In experiments on Zn3P2S8 (P-4n2), the band gap is 3.12 eV (optical). tetragonal Zn₃P₂S₈ (#118) (based on the r2SCAN crystal structure) was studied in DD-r2SCANH with spin-orbit coupling, where its calculated band-gap energy equals 3.99 eV.

In the lab, K2FeGe3Se8 (P21) shows a band gap of 1.95 eV (monoclinic). Within PBE0, monoclinic K₂FeGe₃Se₈ (#4) is found to have a calculated smallest direct gap of 3.03 eV.

When Cu2GeS3 (Cc) is measured, the band gap is 1.59 eV (exciton photoluminescence). Within B3LYP, monoclinic Cu₂GeS₃ is found to have a calculated band-gap energy of 1.39 eV.

Experiment gives La3S4 (I-43d) a bulk modulus of 74 GPa. Within HSEsol, La3S4 (I-43d) is found to have a compression modulus of 91 GPa.